| Formula | Space group | System | Method | Remark | Result | lab value |
|---|---|---|---|---|---|---|
| InAl2Sb3 | No. 31 | - | r2SCAN | - | transverse elastic wave velocity in the polycrystal 2.472 km/s; Debye temperature (elastic) 259.6 K | - |
| Ni2AuIn2 | No. 156 | - | LDA | - | density of states N(E) averaged over approximately EF ± 0.2 eV 0.521 states/eV per atom | - |
| IrInS | No. 31 | - | r2SCAN | - | volume per atom 19 A^3/atom | - |
| La3HF2Cl6 | Cm | - | vdW-DF2 | - | volume per atom 25 A^3/atom | - |
| Ca3As2P | P-62m | +1.5% uniaxial strain along [0001] | PBEsol | - | density of states N(E) averaged over approximately EF ± 0.4 eV 0.115 states/eV per atom; E_strain 1.517 meV atom⁻¹; uniaxial normal stress (compression negative) 1.263 GPa | - |
| BaCaIn2Al2Te8 | No. 89 | biaxial ε∥ = -2%, (001) plane | OFR2 | - | volume per atom 33 A^3/atom | - |
| Rh3Co | No. 221 | - | optB86b-vdW | - | volume per atom 13 A^3/atom | - |
| BaPbSe2 | P4/mmm | - | r2SCAN | - | computed minimum direct band gap 1.391 eV | - |
| LiH | No. 160 | biaxial ε∥ = -4.5%, (0001) plane | HSE06 | - | computed VBM–CBM gap 4.2 eV | - |
| CuGeF6 | No. 2 | - | PBEsol+SOC | - | net magnetic moment μ 0.1 Bohr magnetons per atom | - |
| V8CrW3 | No. 12 | - | HSE12s | - | volume per atom 14 A^3/atom | - |
| Pd2GeSi | No. 99 | - | PBEsol | - | resistivity ρ at 300 K 12 uOhm cm | - |
| Cu3In3SiSe8 | No. 81 | at the lattice parameters of Cu3Ga3SiSe8 | HSE06 | - | computed minimum direct band gap 1.656 eV | - |
| YBS3 | No. 12 | biaxial ε∥ = +1.5%, (001) plane | PET-OMAD-S (machine-learned potential) | without LO-TO splitting | top zone-centre optical mode 679 cm-1 | - |
| LiInO2 | No. 141 | - | MS2 | doubtful: it includes the strain energy of another functional's geometry | formation enthalpy -1.8 eV per atom | - |
| SrCaPtCu | No. 216 | - | HISS+SOC | - | computed VBM–CBM gap 0.0 eV | - |
| Mg4SnSiO8 | F-43m | - | PBEsol | - | conduction-band effective mass 0.33 m_0 | - |
| BaPb2N2 | No. 164 | - | r2SCAN | - | volume per atom 23 A^3/atom | - |
| TiSi2-type RuAl2 | - | biaxial ε∥ = +0.5%, (100) plane | r2SCAN | - | volume per atom 14 A^3/atom | - |
| Rb2SrSnS4 | No. 121 | at the lattice parameters of K2SrSnS4 | LDA+SOC | - | computed minimum direct band gap 2.189 eV | - |
| BaZrSi2O7 | No. 5 | - | rigid-ion Morse (force field) | - | G_Hill 65.22 GPa; Hill Young's modulus EH 167.9 GPa; Poisson's ratio νH in the Hill approximation 0.287; aggregate compressional wave velocity VP 7.010 km/s; transverse elastic wave velocity in the polycrystal 3.829 km/s; Debye temperature (elastic) 534.4 K | - |
| KNaSn2Br6 | No. 146 | - | PBEsol | - | mean clamped-ion dielectric constant 5.007; direction-averaged n(0) 2.238 | - |
| Cr2WNi9 | No. 164 | - | OFR2 | doubtful: it includes the strain energy of another functional's geometry | mixing energy relative to CrNi3 and WNi3 in the Pm-3m structure -54.53 meV atom⁻¹ | - |
| Ti4CuAl3 | No. 156 | - | EAM (force field) | - | G_Hill 25.62 GPa; Hill Young's modulus EH 69.48 GPa; elastic constant C11 126.2 GPa; elastic constant C12 73.22 GPa; elastic constant C13 47.85 GPa; elastic constant C33 133.3 GPa | - |
| AgAu2TeSe3I | No. 8 | +3% strain applied along the [001] axis | r2SCAN | - | E_strain 0.509 meV atom⁻¹; uniaxial normal stress (compression negative) 0.211 GPa | - |
| Sr2Cr2OSe2F2 | No. 139 | at 12 GPa | r2SCAN | - | cell length a 4.041 Å; lattice constant c 16.93 Å; D_calc 5.898 g/cm^3; mean distance to the closest neighbouring atom 2.336 Å | - |
| 1T-TiS2 | - | shear strain of +3.6% between the [1-100] and [11-20] directions | HSE06+D3(BJ) | doubtful | computed VBM–CBM gap 0.2 eV | TiS2 (P-3m1): band gap 0.3 eV (give or take 0.1, an indirect gap, at an unstated temperature, by angle-resolved photoemission, on a nearly stoichiometric sample) |
| LaYSiSe | No. 160 | at the lattice parameters of LaYGeSe | HISS | - | computed VBM–CBM gap 0.0 eV | - |
| Ag2TiInO4 | No. 12 | - | HISS | not the ground state | net magnetic moment μ 0.0 Bohr magnetons per atom | - |
| SnCd2SSe2 | No. 156 | - | r2SCAN-L | doubtful: the gap is so narrow that the bands may be crossed or inverted | computed VBM–CBM gap 0.1 eV | - |
| NaCu4P3 | R-3m | - | r2SCAN+D3(BJ)-ATM | - | volume per atom 16 A^3/atom | - |
| Co2FeAl | P4/mmm | - | BLYP | - | net magnetic moment μ 1.2 Bohr magnetons per atom | Co2FeAl (Heusler, Fm-3m): saturation moment per atom 1.24 μB |